Calculated properties

Formula, Symmetry, System, Functional, V/N [A^3/atom], measured
TiPtSi (titanium platinum silicide), No. 62, -, DFT (PBEsol), 14.5, -
cubic perovskite yttrium orthoaluminate, -, at 10 GPa, r2SCAN meta-GGA, 9.6, YAlO3 (P63/mmc) at ambient pressure: volume 12.34 Å³/atom (diffraction)
Tl₂SbBi, No. 123, at 6 GPa, vdW-DF2, 31.6, -
Pb₄SnS₄Se, No. 160, -, rev-vdW-DF2, 26.7, -
Ta₂Nb₃C₅ (tantalum niobium carbide), No. 71, "ε_[100] = -1.5%, uniaxial", PET-OMAD-S (machine-learned potential), 10.9, -
Pb₂SnI₆ (lead tin iodide), No. 156, ε_biax = +1.5% in the (0001) plane, rev-vdW-DF2, 42.5, -
AlCuC₂O₆, No. 148, ε_biax = +1.5% in the (0001) plane, DFT (PBEsol), 9.1, -
Li₂InSi (lithium indium silicide), No. 194, at 2 GPa, r2SCAN meta-GGA, 19.1, -
Sn₂GeSi₃N₈, No. 6, -, PET-OMAD-S (machine-learned potential), 12.6, -
intermetallic Pt₂Ni₃Cu₅, No. 12, "ε_[100] = +1.5%, uniaxial", DFT (PBE), 12.5, -
intermetallic Ni₅AuZn₆, No. 47, "ε_[100] = -1%, uniaxial", PET-OMat-S (machine-learned potential), 12.7, -
FeAsCl, Pmn21, at 7.5 GPa, DFT (PBEsol), 14.7, -
gallium(III) phosphide (GaP), No. 166, -, DFT (PBE), 21.0, GaP (F-43m): volume 20.24 Å³/atom (diffraction)
NbTaInYO₈, No. 3, -, r2SCAN meta-GGA, 12.4, -
CdZnS₂ (cadmium zinc sulfide), No. 160, -, PBE+D3(BJ), 22.1, -
Ti₃V₂Ge₃ (titanium vanadium germanide), No. 193, "ε_[0001] = -1.6%, uniaxial", DFT (PBE), 15.1, -